First-principles data

Co2MgBaF8 (P-1, No. 2)
functional: r2SCAN+U
shear modulus: 25.5 GPa
Young's modulus: 66.1 GPa
Poisson ratio: 0.30
density: 4.22 g/cm³
hydrostatic bulk modulus: 48.9 GPa
universal anisotropy index: 1.5

Ga2ZnTe2S2 (P1, No. 1)
functional: r2SCAN+rVV10
shear modulus: 26.3 GPa
Young's modulus: 65.9 GPa
Poisson ratio: 0.25
density: 4.92 g/cm³
hydrostatic bulk modulus: 43.6 GPa
universal anisotropy index: 1.3

FeRhAl2 (P4/mmm)
functional: DFT-r2SCAN
shear modulus: 99.5 GPa
Young's modulus: 248 GPa
Poisson ratio: 0.25
density: 6.83 g/cm³
hydrostatic bulk modulus: 163 GPa
universal anisotropy index: 0.21

BaPdS2O8 (C2/m, No. 12)
functional: DFT-r2SCAN
shear modulus: 13.6 GPa
Young's modulus: 35.7 GPa
Poisson ratio: 0.31
density: 3.84 g/cm³
hydrostatic bulk modulus: 21.1 GPa
universal anisotropy index: 9.6

Cr2V3B6 (Cmmm, No. 65)
functional: DFT-r2SCAN
shear modulus: 243 GPa
Young's modulus: 575 GPa
Poisson ratio: 0.18
density: 5.82 g/cm³
hydrostatic bulk modulus: 302 GPa
universal anisotropy index: 0.07

Mn(SO4)2 (manganese disulfate) (R3, No. 146)
functional: r2SCAN+U
shear modulus: 32.6 GPa
Young's modulus: 81.3 GPa
Poisson ratio: 0.25
density: 3.03 g/cm³
hydrostatic bulk modulus: 53.2 GPa
universal anisotropy index: 0.38

InY6As2Te3 (C2/m, No. 12)
functional: r2SCAN+rVV10
shear modulus: 40.3 GPa
Young's modulus: 101 GPa
Poisson ratio: 0.25
density: 5.91 g/cm³
hydrostatic bulk modulus: 67.5 GPa
universal anisotropy index: 1.3

Pd2BiLiO4 (P4/nmm, No. 129)
functional: DFT-r2SCAN
shear modulus: 31.0 GPa
Young's modulus: 82.8 GPa
Poisson ratio: 0.34
density: 7.86 g/cm³
hydrostatic bulk modulus: 81.3 GPa
universal anisotropy index: 0.90

Ni6Co3S8 (Imm2)
functional: DFT-r2SCAN
shear modulus: 42.4 GPa
Young's modulus: 110 GPa
Poisson ratio: 0.30
density: 5.30 g/cm³
hydrostatic bulk modulus: 92.5 GPa
universal anisotropy index: 0.35

Ru4VSc3 (R-3m, No. 166)
functional: DFT-r2SCAN
shear modulus: 80.2 GPa
Young's modulus: 209 GPa
Poisson ratio: 0.30
density: 7.93 g/cm³
hydrostatic bulk modulus: 178 GPa
universal anisotropy index: 0.39

Zr2MgScN (P4/mmm, No. 123)
functional: DFT-r2SCAN
shear modulus: 82.9 GPa
Young's modulus: 202 GPa
Poisson ratio: 0.22
density: 4.82 g/cm³
hydrostatic bulk modulus: 120 GPa
universal anisotropy index: 0.04

SnGe3S4 (Pm)
functional: r2SCAN+rVV10
shear modulus: 23.3 GPa
Young's modulus: 56.0 GPa
Poisson ratio: 0.20
density: 4.40 g/cm³
hydrostatic bulk modulus: 27.4 GPa
universal anisotropy index: 1.5

SnSc3O (Pm-3m, No. 221)
functional: DFT-r2SCAN
shear modulus: 33.0 GPa
Young's modulus: 89.8 GPa
Poisson ratio: 0.36
density: 5.14 g/cm³
hydrostatic bulk modulus: 108 GPa
universal anisotropy index: 0.72

CaB6 (calcium boride) (Pm-3m, No. 221)
functional: DFT-r2SCAN
shear modulus: 92.3 GPa
Young's modulus: 231 GPa
Poisson ratio: 0.25
density: 2.46 g/cm³
hydrostatic bulk modulus: 155 GPa
universal anisotropy index: 3.7
experimental value: Young's modulus 452 GPa (CaB6 type), density 2.46 g/cm³ (CaB6 type), bulk modulus 170 GPa (powder, synchrotron XRD in a diamond anvil cell at room temperature)

Y8IrGa2 (C2/m)
functional: DFT-r2SCAN
shear modulus: 27.2 GPa
Young's modulus: 70.5 GPa
Poisson ratio: 0.30
density: 5.86 g/cm³
hydrostatic bulk modulus: 57.4 GPa
universal anisotropy index: 0.85

In3AuPt2Sc3 (P-62m, No. 189)
functional: DFT-r2SCAN
shear modulus: 50.3 GPa
Young's modulus: 132 GPa
Poisson ratio: 0.31
density: 10 g/cm³
hydrostatic bulk modulus: 112 GPa
universal anisotropy index: 0.50

FeBiSr2O6 (P21/c, No. 14)
functional: r2SCAN+U
shear modulus: 71.8 GPa
Young's modulus: 185 GPa
Poisson ratio: 0.29
density: 6.72 g/cm³
hydrostatic bulk modulus: 146 GPa
universal anisotropy index: 0.08

Mg2WB6 (P6/mmm)
functional: DFT-r2SCAN
shear modulus: 197 GPa
Young's modulus: 453 GPa
Poisson ratio: 0.15
density: 6.13 g/cm³
hydrostatic bulk modulus: 213 GPa
universal anisotropy index: 0.15

ThB12H12 (Cc)
functional: DFT-r2SCAN
shear modulus: 8.3 GPa
Young's modulus: 20.8 GPa
Poisson ratio: 0.25
density: 2.52 g/cm³
hydrostatic bulk modulus: 12.6 GPa
universal anisotropy index: 2.3

Pt2Pd3Rh (P4/mmm, No. 123)
functional: DFT-r2SCAN
shear modulus: 72.5 GPa
Young's modulus: 195 GPa
Poisson ratio: 0.35
density: 15.1 g/cm³
hydrostatic bulk modulus: 211 GPa
universal anisotropy index: 0.70

IrRh2Sc3 (P-3m1, No. 164)
functional: DFT-r2SCAN
shear modulus: 66.4 GPa
Young's modulus: 175 GPa
Poisson ratio: 0.32
density: 8.91 g/cm³
hydrostatic bulk modulus: 160 GPa
universal anisotropy index: 0.00

GaCaAs (Pnma, No. 62)
functional: DFT-r2SCAN
shear modulus: 28.9 GPa
Young's modulus: 73.1 GPa
Poisson ratio: 0.26
density: 4.38 g/cm³
hydrostatic bulk modulus: 50.8 GPa
universal anisotropy index: 0.26

Y6P2Te3S (C2/m, No. 12)
functional: r2SCAN+rVV10
shear modulus: 50.7 GPa
Young's modulus: 125 GPa
Poisson ratio: 0.24
density: 5.51 g/cm³
hydrostatic bulk modulus: 79.3 GPa
universal anisotropy index: 0.90

Mg6InBi (P4/mmm)
functional: DFT-r2SCAN
shear modulus: 21.6 GPa
Young's modulus: 55.7 GPa
Poisson ratio: 0.29
density: 4.24 g/cm³
hydrostatic bulk modulus: 44.2 GPa
universal anisotropy index: 0.04